crystal  symmetry  system  method  remark  result  measured
Hg8SeTe7  P3m1  -  PET-OMat-S (machine-learned potential)  without LO-TO splitting  maximum zone-center phonon frequency (no LO-TO splitting) 148 cm-1  -
Sr2NbO4  I4/mmm  -  AM05  -  density of states N(E) averaged over approximately EF ± 0.2 eV 0.416 states/eV per atom  -
intermetallic Zr4PdAu  Cmmm  -  optPBE-vdW  -  ΔEf -0.5 eV/atom  -
Al2Ga3N2P3  I-4m2  -  PET-MAD-S 1.6 (machine-learned potential)  -  ΔEf -0.6 eV/atom  -
intermetallic Zr2Ti2PbGa  I4mm  -  WC  -  net magnetization 0.2 μB/atom  -
Al2As3In2P  R3m  -  B1WC  -  V/N 24 Å^3/atom  -
ordered Mg0.5Zn0.5O  P63mc  under an applied pressure of 6 GPa  DFT (LDA)  -  theoretical minimum direct band gap 1.838 eV  Mg0.5Zn0.5O (alloy, P63mc): band gap 4.5 eV (film)
AlLiSe4Si  I-4  -  DFT-HSE06  -  theoretical minimum direct band gap 3.707 eV  -
strontium hafnium platinum arsenide SrHfPtAs2  I-4m2  -  DFT-PBEsol  -  elastic stiffness c44 6.97 GPa; νH 0.396; longitudinal wave speed cL in a polycrystal 3.196 km/s; shear sound speed (polycrystalline) 1.329 km/s; Debye temperature (elastic) 159.8 K  -
CsTlTeSe4  Cm  -  DFT-PBEsol  doubtful  direction-averaged optical dielectric constant 12.03; directionally averaged long-wavelength refractive index 3.469  -
GaSbSSe3  P1  -  DFT-r2SCAN  -  effective mass of electrons 0.75 m0  -
intermetallic NbMoCuAl3  R3m  -  DFT-r2SCAN  without LO-TO splitting  maximum zone-center phonon frequency (no LO-TO splitting) 564 cm-1  -